DFT results

## RbBe2BO3F2 in R32
DFT (r2SCAN) results
computed smallest direct gap: 6.775 eV
experimental value: optical gap = 8.18 eV (UV absorption edge)

## RbIrSe2 in R-3m, #166, on the lattice of KIrSe2
r²SCAN+rVV10 results
computed smallest direct gap: 1.418 eV